Simulation summary

ordered MoS0.5Se1.5, two-dimensional structure by HSEsol -> calculated VBM–CBM gap 2.14 eV
sperrylite (PtAs2) by HSE03 -> calculated VBM–CBM gap 0.38 eV; vs experiment: band gap = 0.8 eV (thermal gap)
ordered Sn0.125Si0.875C (space group Cm), shear strain of +3% between the [001] and [010] directions by GGA-PBEsol -> calculated VBM–CBM gap 1.30 eV
Pb3SiSe (space group P3m1) by GGA-PBE -> calculated VBM–CBM gap 0.00 eV
CdAg2GeSe4 (space group Aem2) by PBEsol0 -> calculated VBM–CBM gap 1.40 eV
ordered Ta0.25Nb0.75O2 (space group C2/m), ε = +2% along [100], all other strain components zero by GGA-PBE -> calculated VBM–CBM gap 0.00 eV
ordered Ge0.75Si0.25O2 (space group Cmmm), (100) biaxial strain, ε = +0.5% by AM05 -> calculated VBM–CBM gap 1.50 eV
TiZrZn2O6 (space group C2/m), (001) biaxial strain, ε = +2% by HSEsol -> calculated VBM–CBM gap 3.78 eV
TiO2 (space group Pca21), at 6 GPa by GFN1-xTB (tight binding) -> calculated VBM–CBM gap 2.03 eV; vs experiment: TiO2 (phase not stated) at ambient pressure: band gap = 3.03 eV (300 K)
ordered In0.6Ga0.4N (space group R3m) by r2SCAN+SOC -> calculated VBM–CBM gap 0.22 eV
GeSc2Se2Te2 (space group Imm2), (001) biaxial strain, ε = -2% by r2SCANh (remark: doubtful: the step to a band edge, which was taken from another method's bands, may not hold here) -> calculated VBM–CBM gap 0.84 eV
BiSnSbTe4, two-dimensional structure by r²SCAN -> calculated VBM–CBM gap 0.90 eV
YNa3F6 (space group Fm-3m) by AM05 -> calculated VBM–CBM gap 5.44 eV
zincblende LiF by GW (G0W0 from PBE) -> calculated VBM–CBM gap 12.22 eV; vs experiment: LiF (Fm-3m): band gap = 13.7 eV (single crystal, direct)
Al5Cu2Ni3 (space group P4/mmm), uniaxial strain ∥ [110]: +1.5% by WC -> calculated VBM–CBM gap 0.00 eV
ordered Ga0.75Al0.25Sb (space group P3m1), shear strain of +0.75% between the [1-100] and [11-20] directions by GGA-PBE -> calculated VBM–CBM gap 0.00 eV
AlGa2Sb3 (space group P3m1), P3m1 ordered phase, 33% dissimilar pairs by r2SCANh -> calculated VBM–CBM gap 0.75 eV
TiZrSr2O6 (space group Fm-3m), (111) in-plane biaxial strain of +2%, no out-of-plane cell relaxation by r²SCAN -> calculated VBM–CBM gap 2.72 eV
BeCl2 (space group P-3m1), uniaxial strain ∥ [1-100]: -1.6% by GW (G0W0 from PBE) -> calculated VBM–CBM gap 7.93 eV
AlFe2B2 (space group Cmmm), (001) in-plane biaxial strain of +1.6%, no out-of-plane cell relaxation by GGA-PBE -> calculated VBM–CBM gap 0.00 eV; vs experiment: unstrained AlFe2B2 (Cmmm): band gap = 0 eV (metallic, no gap)
rutile GeO2 (space group P42/mnm) by GW (G0W0 from PBE) -> calculated VBM–CBM gap 3.06 eV; vs experiment: band gap = 4.6 eV (rutile, single crystal, spectroscopic ellipsometry)
alpha-quartz-type GaAsO4, (0001) biaxial strain, ε = -1% by HSE06@PBE -> calculated VBM–CBM gap 4.93 eV
PtZrGe (space group F-43m) by B3LYP -> calculated VBM–CBM gap 2.16 eV
CuLiBr2 (space group Pmn21), at the lattice parameters of LiCuCl2 by HSEsol -> calculated VBM–CBM gap 3.01 eV
rutile-type SiO2, under 4 GPa pressure by rSCAN -> calculated VBM–CBM gap 6.69 eV; vs experiment: SiO2 (P42/mnm) at ambient pressure: optical gap = 8.75 eV (single crystal, 290 K, optical absorption threshold)
ordered GaSe0.875S0.125 (space group P3m1), under 0.5 GPa pressure by PBE0@PBE -> calculated VBM–CBM gap 2.14 eV
AlCuAg (space group Imm2), under 1.5 GPa pressure by PBEsol+D3(BJ)+SOC -> calculated VBM–CBM gap 0.00 eV
GaS, two-dimensional structure by PW91 -> calculated VBM–CBM gap 2.32 eV
HFeS2 (space group Cmcm), under 12 GPa pressure by GGA-PBE (remark: doubtful) -> calculated VBM–CBM gap 0.00 eV
Al3PAsSb (space group P3m1) by HSE -> calculated VBM–CBM gap 1.24 eV
Al2Ga2InYSb6 (space group Cm) by LDA -> calculated VBM–CBM gap 0.36 eV
WSSe (space group Cm) by LDA -> calculated VBM–CBM gap 0.76 eV; vs experiment: WSSe (P3m1): optical gap = 1.9 eV (film, 1 layer, 0 K, photoluminescence)